Calculated properties

We ran r2SCAN+rVV10 on inverse trirutile WV$_{2}$O$_{6}$ and found that its density of states within about 0.4 eV of the Fermi energy is 0.381 states/eV per atom, its spin polarization around the Fermi energy is 99.15 % and its largest atomic spin magnetic moment is 1.549 μ_B. In the lab, it shows an ordered moment of 0.9 μB (for V, neutron powder diffraction).
We ran HSE on B10N8AsP (space group C222) and found that its mean nearest-neighbour (NN) distance of arsenic for a coordination number of 4 is 1.911 Å.